Calculated properties

* InGa2As3 [#119], biaxial ε∥ = +2.4%, (001) plane: PBEsol volume 25.0 Å³/atom
* InGa3Al2N6 [#6], uniaxially strained by +2% along [010], zero transverse strain: r2SCAN mean distance to the nearest neighbour 1.932 Å, shortest distance from Al to its first shell of neighbours 1.889 Å, longest distance from Al to its first shell of neighbours 1.957 Å
* CuGaO2 [#156], biaxial ε∥ = +1%, (0001) plane: PBE+D3(BJ) volume 11.7 Å³/atom; vs measured: unstrained CuGaO2 (R-3m): volume = 11.32 Å³/atom (diffraction)
* Ge2Sn3 [#166]: PET-MAD-S 1.6 (machine-learned potential) volume 30.4 Å³/atom